First-principles data

In the lab, WSe2 (P63/mmc) shows a formation enthalpy of -185.3 kJ/mol (298 K). At the vdW-DF-cx level, 3R-tungsten diselenide (R3m) shows a ΔHf of -0.56 eV/atom.

At the r²SCAN level, orthorhombic V3BN (Cmcm) shows a ΔHf of -1.00 eV/atom.

According to r²SCAN, ZrTaN (P4/nmm) has a ΔHf of -1.27 eV/atom.

At the r²SCAN level, monoclinic LiNb13O33 (C2/m) shows a ΔHf of -2.86 eV/atom.

According to rev-vdW-DF2, (NH4)2HfBr6 (Fm-3m) has a ΔHf of -0.80 eV/atom.

When Al2TiO5 (Cmcm) is measured, the formation enthalpy is -629.9 kcal/mol (298 K). At the r²SCAN level, monoclinic aluminum titanate (C2/m) shows a ΔHf of -3.14 eV/atom.

According to r²SCAN+rVV10, hexagonal NaTaSe2 (P6_3/mmc) has a ΔHf of -1.11 eV/atom.

At the HSE06+D3 level, tetragonal tin(II) tetrafluoroborate (I-4) shows a ΔHf of -2.82 eV/atom.

According to r²SCAN+U, CdZnMn2O4 (I-4) has a ΔHf of -1.70 eV/atom.

According to r²SCAN+rVV10, tetragonal In4ON3 (I-42m) has a ΔHf of -0.40 eV/atom.

At the r²SCAN level, monoclinic Pd5Ga2O8 (C2/m) shows a ΔHf of -1.03 eV/atom.

In the lab, Li2Si2O5 (Ccc2) shows a formation enthalpy of -2560 kJ/mol (powder, 298.15 K, hydrofluoric acid solution calorimetry). According to r²SCAN, orthorhombic lithium disilicate (Ccc2) has a ΔHf of -2.83 eV/atom.

According to r²SCAN, monoclinic Ag3IO6 (C2/m) has a ΔHf of -0.18 eV/atom.

According to r²SCAN, hexagonal Pt3B2 (P6_3/mmc) has a ΔHf of -0.19 eV/atom.

According to HSE06+D3, rhombohedral Te2Se (R3m) has a ΔHf of 0.08 eV/atom.

According to r²SCAN+rVV10, monoclinic Cd4InGaAs2S4 (Cm) has a ΔHf of -0.64 eV/atom.